Calculated properties

* ordered Ga0.5Al0.5As in Pna21: DFT-r2SCAN mean atomic volume 23 Å³ per atom
* Ba2AuAsF2 in P63/mmc: DFT-HSE06 mean atomic volume 24 Å³ per atom
* La5Mn2Si2H10 in I4/mmm: DFT-r2SCAN mean atomic volume 14 Å³ per atom
* GdGa2 in P6/mmm: DFT-r2SCAN mean atomic volume 21 Å³ per atom [expt.: volume 21.30 Å³/atom (diffraction)]